Simulation summary

crystal  symmetry  case  method  V/N [Å3/atom]  observed
γ-CuTi  -  4.5 GPa  MACE-MPA-0 (machine-learned potential)  14.0  CuTi (P4/nmm) at ambient pressure: volume = 14.22 Å³/atom (diffraction)
zirconium silicate  #141  10 GPa  PET-OMAD-S (machine-learned potential)  10.4  ZrSiO4 (I41/amd) at ambient pressure: volume = 10.97 Å³/atom (diffraction)
ordered AlP$_{0.5}$Sb$_{0.5}$  #115  -  LAK  25.4  -
hcp zinc  -  -  DFT-PBEsol  14.3  volume = 15.21 Å³/atom (diffraction)